crystal & symmetry & case & experiment & functional & remark & result \\
\hline
BiPO₄ & #141 & - & BiPO4 (P21/m): volume 13.44 Å³/atom (diffraction) & PET-OMAD-S (machine-learned potential) & - & cell volume per atom 13 Å3/atom \\
CrTaN₂ & #8 & - & - & GGA-PBEsol & not the ground state & net magnetization 0.4 Bohr magnetons per atom \\
InAlN2 & P3m1 & - & Al0.5In0.5N (alloy, wurtzite, P63mc): optical gap 2.56 eV (film, sputtered on sapphire, degenerate n-type 10^20-10^21 cm-3, Burstein-Moss shifted) & GGA-PBEsol & - & calculated band-gap energy 0.5 eV \\
Ta & Im-3m & - & volume 18.01 Å³/atom (diffraction) & GGA-PBEsol & - & cell volume per atom 18 Å3/atom \\
Hf4Se3S5 & - & sheet, -1.2% biaxial strain in its plane & - & RPBE & - & EA 5.1 eV \\
Ga3Al3As5Sb & P3m1 & +2% biaxial strain in the (0001) plane, other dimensions held & - & PET-OMat-S (machine-learned potential) & without LO-TO splitting & top zone-centre optical mode 352 1/cm \\
ordered Ta₀.₅Nb₀.₅C & #166 & 6 GPa & - & GGA-PBE & without LO-TO splitting & top zone-centre optical mode 677 1/cm \\
ordered MoS₁.₂₅Se₀.₇₅ & #156 & (0001) in-plane biaxial strain of +1% & - & DFT-LDA & doubtful: the gap is so narrow that the bands may be inverted & hole eff. mass (directional harmonic avg.) 0.863 mₑ \\
GeSi₂N₄ & #11 & [001] axis strained uniaxially by +2.4% & - & GGA-PBE & - & lattice parameter a 7.775 Å; lattice parameter b 2.975 Å; unit-cell edge length c 8.007 Å; ρ 3.848 g/cm³; ⟨d_NN⟩ 1.764 Å; shortest center-to-vertex distance in the Si coordination polyhedron 1.743 Å \\
KLaSn₂O₆ & #123 & - & - & GGA-PBEsol & without LO-TO splitting & top zone-centre optical mode 732 1/cm \\
double perovskite Sr₂AlSbO₆ & - & [110] axis strained uniaxially by +0.75% & - & HSE06@PBE & - & calculated direct band gap 3.581 eV \\
ordered In₂Te₂.₅S₀.₅ & #8 & - & - & GGA-PBEsol & - & cell volume per atom 34 Å3/atom \\
PbGe7 & Pmm2 & - & - & PET-MAD-S 1.6 (machine-learned potential) & - & enthalpy of formation 0.1 eV atom⁻¹ \\
ScInO₃ & #161 & (0001) in-plane biaxial strain of +2.4% & - & PET-MAD-S 1.6 (machine-learned potential) & - & cell volume per atom 13 Å3/atom \\
TaCo₂Al & #123 & spins antiparallel between neighbouring (100) planes & - & GGA-PBEsol & - & ρ 10.66 g/cm³; ⟨d_NN⟩ 2.545 Å \\
β-cristobalite SiO₂ & #122 & 7.5 GPa & - & GGA-PBE & - & (V − V_0)/V_0 -21.12 % \\
B2 CoFe & #221 & - & - & GGA-PBEsol & - & enthalpy of formation 0.0 eV atom⁻¹ \\
GaAl₂P₃ & #156 & - & - & GW (G₀W₀@PBE) & - & calculated band-gap energy 2.3 eV \\
Bi5SbTe6 & P3m1 & - & - & PBE+D3(BJ) & - & cell volume per atom 33 Å3/atom \\
cotunnite-type ThO₂ & - & - & ThO2 (Fm-3m): volume 14.57 Å³/atom (diffraction) & r²SCAN & - & cell volume per atom 14 Å3/atom \\
ordered In₀.₅Al₀.₅P₀.₅Sb₀.₅ & #25 & (001) in-plane biaxial strain of -2% & - & GGA-PBE & - & lattice parameter a 4.161 Å; lattice parameter b 4.229 Å; unit-cell edge length c 6.193 Å; ρ 4.488 g/cm³; ⟨d_NN⟩ 2.528 Å; shortest center-to-vertex distance in the Sb coordination polyhedron 2.639 Å \\
Bi2O2Se & I4/mmm & -1.5% uniaxial strain along [001] & - & GGA-PBEsol & without LO-TO splitting & top zone-centre optical mode 432 1/cm \\
CeTi & #166 & lattice fixed to that of CeHf & - & GGA-PBEsol & - & average DOS within approximately ±0.2 eV of the Fermi level 2.920 states/eV per atom; mean magnitude of the group velocity on the Fermi surface 2.006 10⁵ m/s \\
ZnSnAs₂ & #160 & - & ZnSnAs2 (I-42d): volume 25.04 Å³/atom (diffraction) & PET-OMat-S (machine-learned potential) & - & cell volume per atom 26 Å3/atom \\
ScAu2NiO4 & P-3m1 & - & - & WC & not the ground state & average DOS within approximately ±0.2 eV of the Fermi level 0.307 states/eV per atom; spin polarization ratio near the Fermi energy 84.47 %; highest spin magnetic moment among all atomic sites 0.873 μ_B \\
ordered Hf₀.₂₅Ti₀.₇₅O₂ & #12 & (001) in-plane biaxial strain of +1.2% & - & GGA-PBE & - & energy difference ΔE with respect to the unstrained lattice 2.958 meV atom⁻¹; average in-plane stress (tensile positive) 3.752 GPa \\
ordered Sc₀.₈₇₅In₀.₁₂₅N & #12 & - & - & GGA-PBE & - & lattice parameter a 10.62 Å; lattice parameter b 3.212 Å; unit-cell edge length c 11.12 Å; ρ 4.814 g/cm³; ⟨d_NN⟩ 2.236 Å; β angle of the conventional unit cell 99.88 ° \\
pyrargyrite Ag₃SbS₃ & - & 0.5 GPa & Ag3SbS3 (pyrargyrite, R3c) at ambient pressure: band gap 1.8 eV & GGA-PBEsol & - & calculated band-gap energy 0.7 eV \\
NbWMo₂Se₈ & #156 & 2 GPa & - & PBE+D3(BJ) & - & calculated band-gap energy 0.0 eV \\
ordered In₀.₅Ga₀.₅AlO₃ & #146 & - & - & PBE+D3(BJ) & - & bulk elastic modulus 195 GPa \\
face-centered tetragonal In & - & - & - & GGA-PBEsol & - & average DOS within approximately ±0.2 eV of the Fermi level 0.445 states/eV per atom; mean magnitude of the group velocity on the Fermi surface 15.43 10⁵ m/s \\
MgGeO₂ & #99 & - & - & rev-vdW-DF2 & - & cell volume per atom 14 Å3/atom \\